DFT results

When cubic Ge$_3$C$_5$ (P-43m) is calculated with LAK, the energy of formation is 0.73 eV/atom.
As measured, Ni2In (P63/mmc) at ambient pressure has a volume of 12.97 Å³/atom (diffraction). When hexagonal Ni2In (P63/mmc) (at 2 GPa) is calculated with PBEsol, the volume is 13.3 Å³/atom.
When tetragonal Li$_4$AsH (I4$_1$/a) is calculated with PBEsol, the hole mass (harmonic mean over directions) is 0.982 m_e, the shear modulus (Hill average) is 10.94 GPa, the Young's modulus (Hill average) is 29.12 GPa, the elastic constant C11 is 37.94 GPa and the elastic constant C12 is 22.76 GPa.
We ran AM05 on AlPO4 (I-4) and found that its lowest optical phonon at the zone centre (negative if imaginary) is 139.3 cm⁻¹.
We ran PBEsol on Ga3PBi2 (Imm2) and found that its density of states within about 0.2 eV of the Fermi level is 0.075 states/eV per atom, its shear modulus (Hill average) is 27.28 GPa and its Young's modulus (Hill average) is 69.51 GPa.
When wurtzite gallium phosphide (ε_[11-20] = +0.5%, uniaxial) is calculated with GFN1-xTB (tight binding), the energy relative to the unstrained cell is 0.178 meV/atom and the uniaxial stress, positive in tension is 0.510 GPa.
We ran PET-OMat-S+D3(BJ) (machine-learned potential) on rhombohedral ordered In$_{0.5}$Al$_{0.5}$SnO$_3$ (R3) (-0.5% equibiaxial strain in (0001)) and found that its volume is 12.4 Å³/atom.
As measured, H2 (solid, P63/mmc) has a band gap of 15.0 eV (solid molecular hydrogen). When tetragonal H (hydrogen) (I4/mmm) is calculated with HSE06, the computed band gap is 10.39 eV.
We ran vdW-DF2 on a nanosheet of SnSSe (+0.75% in-plane uniaxial strain perpendicular to the shortest lattice vector) and found that its energy relative to the unstrained cell is 0.390 meV/atom and its uniaxial stress, positive in tension is 0.362 N/m.
We ran r²SCAN on tetragonal ordered Zr$_{0.5}$Hf$_{0.5}$O$_2$ (P-4m2) (cell parameters taken from ZrTiO$_4$) and found that its computed smallest direct gap is 5.047 eV.
We ran CHGNet 0.3.0 (machine-learned potential) on LiInSe2 (Pna21) (-2% biaxial strain in the (010) plane) and found that its energy relative to the unstrained cell is 1.425 meV/atom and its mean in-plane stress, positive in tension is -0.425 GPa.
When cubic Ta-Mo-Co compound TaMoCo$_4$ (F-43m) is calculated with EAM (force field), the longitudinal speed of sound in a polycrystal is 5.027 km/s, the transverse speed of sound in a polycrystal is 2.550 km/s and the elastic Debye temperature is 362.2 K.
Measurements on Cd0.25Zn0.75S (alloy, P63mc) find a band gap of 3.2 eV (film, optical absorption). When trigonal ordered Cd$_{0.25}$Zn$_{0.75}$S (P3m1) (-1.5% equibiaxial strain in (0001)) is calculated with PBEsol, the computed smallest direct gap is 1.335 eV.
Measurements on unstrained ZnO (phase not stated) find a band gap of 3.37 eV (bulk literature value). When ZnO (P42/mnm) (+1% biaxial strain in the (001) plane) is calculated with HSE06@PBE, the computed band gap is 2.53 eV.
When CaMg2As2 (P-3m1) is calculated with HSE06@PBE, the computed smallest direct gap is 2.407 eV.
When Hg6S3SeTe2 (P3m1) is calculated with PBEsol, the computed band gap is 0.00 eV.